Simulation summary

GGA-PBEsol predicts that InGa₃Al₂N₆(100) (space group C2) (9.6 Å film) has a surface energy of 2.07 J/m2.
r²SCAN predicts that the point defect As_Te in AgInTe₂ (space group I4̄2d) (1 in 16) (remark: doubtful: the k-mesh, or the interpolation on it, may be too coarse) has a lattice constant a of 6.498 Å and a lattice constant c of 12.73 Å.
GGA-PBEsol predicts that Ti₄HfGe₃ (space group I4/mcm) has a volume of 16.3 Å³/atom.
GGA-PBEsol predicts that a neutral Cr vacancy in TaCrP (space group P31m) (27-atom cell) has a density of states within about 0.4 eV of the Fermi level of 0.619 states/eV per atom, a net spin moment of the cell of 0.000 μB and a largest spin moment on one atom of 0.000 μB.
MACE-MPA-0 (machine-learned potential) gives a neutral C vacancy in NbMo3C2N2 (space group P-6m2) (32-atom cell, from the pure elements) a defect formation energy of 0.57 eV.
SCAN predicts that Cu substituting for Al (site 2 of 2) in rhombohedral Al4C3 (space group R-3m) (1 in 16) (remark: doubtful: the moment doesn't fit the electron count, so bands are partly filled on this k-mesh) has a net spin moment of the cell of 0.776 μB and a largest spin moment on one atom of 0.163 μB.
DFT-LDA predicts that the neutral point defect V_Mg in MgCd₂ZnSe₄ (space group P4̄2m) (32-atom cell, from the pure elements) (remark: doubtful: it includes the strain energy of another functional's geometry) has a defect formation energy of 4.94 eV.
SOGGA gives the point defect Zn_Al (next to 6 Al, 4 Co, 3 Ir and 1 Ni) in IrCo₂NiAl₄ (space group R3̄m) (1 in 16) (remark: doubtful: it includes the strain energy of another functional's geometry) a substitution energy of 1.18 eV.
PET-OMAD-S (machine-learned potential) predicts that a neutral Cu vacancy (site 4 of 4) in Au3Cu7 (space group P-1) (30-atom cell, Cu-rich) has a defect formation energy of 0.85 eV.
PBE0@PBE predicts that Li₂CN₂(100) (space group I4/mmm) (7.3 Å film) has a computed smallest direct gap of 5.231 eV.
r²SCAN gives Cu₂ZnSiS₂Se₂ (space group C2) an energy of formation of -0.58 eV/atom.
SevenNet-l3i5+D3(BJ) (machine-learned potential) predicts that a sheet of Mg2SeI2 (space group P-3m1) (1 layer) has a cleavage energy of 0.24 J/m2.
r²SCAN-L gives the point defect In_Al in ReAl₁₂ (space group Im3̄) (8.33% In) a density of states within about 0.4 eV of the Fermi level of 0.258 states/eV per atom.
HSE gives RhPt₃Pd₃(0001) (space group R3̄) (9.0 Å film) (remark: doubtful: it includes the strain energy of another functional's geometry) a surface energy of 1.60 J/m2.
r²SCAN predicts that Hf₃TaMn₄(110) (space group P4/mmm) (8.7 Å film) has a net moment of 0.86 μB/atom.
r²SCAN+SOC gives Ba₃Mg₂(101) (space group P4/mmm) (8.4 Å film) a surface energy of 0.47 J/m2.
r²SCAN+SOC gives Hf₃Nb₂C₃N₂(001) (space group I4/mmm) (11.3 Å film) a density of states within about 0.2 eV of the Fermi level of 0.318 states/eV per atom.
MACE-MPA-0 (machine-learned potential) gives Zr₇TiCo₄ (space group C2/m) (close pair) an interaction energy of the pair (negative for attraction) of -0.079 eV.
BEEF-vdW gives the neutral point defect V_Sn (site 1 of 4) in ZrMn₆GaSn₅ (space group P6̄m2) (39-atom cell, from the pure elements) (remark: doubtful: it includes the strain energy of another functional's geometry) a defect formation energy of 2.41 eV.
r²SCAN predicts that Al₄NP₂As (space group Pmm2) has a volume of 17.9 Å³/atom.
DD-PBE0 gives the point defect N_O (next to 1 Hf and 2 Zr) in HfZr₂TiO₈ (space group C2/m) (1 in 24) a computed widest gap near the Fermi level of 2.712 eV, a computed gap between filled and empty levels of 2.712 eV, a net spin moment of the cell of 1 μB and a largest spin moment on one atom of 0.686 μB.
DD-RSH-CAM gives the neutral point defect V_S (site 1 of 2) in KAuHgS₂ (space group P1̄) (30-atom cell) a computed widest gap near the Fermi level of 2.901 eV and a computed gap between filled and empty levels of 2.901 eV.
AM05 gives the neutral point defect Liᵢ in elpasolite Cs₂NaSbCl₆ (30-atom cell, from the pure elements) (remark: doubtful: it includes the strain energy of another functional's geometry) a defect formation energy of -0.44 eV.
vdW-DF3-opt1 predicts that a sheet of HfSn₂S₂Se₄ has an ionization energy of 6.08 eV.
GGA-PBEsol gives In2Au2Sn (space group P21/m) (remark: without LO-TO splitting) a top optical phonon of 166 cm-1.
HSE gives Ni2GaSi (space group P4/mmm) (remark: doubtful: it includes the strain energy of another functional's geometry) an energy of formation of -0.45 eV/atom.
HSE gives the neutral point defect V_Li (6-fold site) in Li₂SiTeO₆ (space group R3) (70-atom cell) a computed widest gap near the Fermi level of 5.222 eV, a computed gap between filled and empty levels of 0.000 eV, a net spin moment of the cell of 1 μB and a largest spin moment on one atom of 0.162 μB.
In the lab, Fe3S (I-4) shows a = 9.144, c = 4.509 Å (powder, Powder X-ray diffraction) and a density of 7.05 g/cm³ (298 K). GGA-PBEsol gives Fe3S (space group I-4) a lattice constant a of 8.927 Å, a lattice constant c of 4.273 Å, a density of 7.786 g/cm³, a mean distance to the nearest neighbour of 2.208 Å and a shortest distance between two atoms of 2.183 Å.
HSE gives the neutral point defect V_Si (next to 4 Si) in SnGeSi₁₄ (space group I4̄m2) (32-atom cell) a computed gap between filled and empty levels of 0.000 eV.
r²SCAN+SOC predicts that ZrCuGa (space group Pnma) has a density of states within about 0.4 eV of the Fermi level of 0.643 states/eV per atom.
HSEsol predicts that ZrTi₂Mn(110) (space group P4/mmm) (8.5 Å film) (remark: doubtful: it includes the strain energy of another functional's geometry) has a surface energy of 2.21 J/m2.
DFT-LDA gives W substituting for Zn (site 1 of 3) in α-Zn3P2 (space group P42/nmc) (1 in 24) (remark: doubtful: it includes the strain energy of another functional's geometry) a substitution energy of 1.93 eV.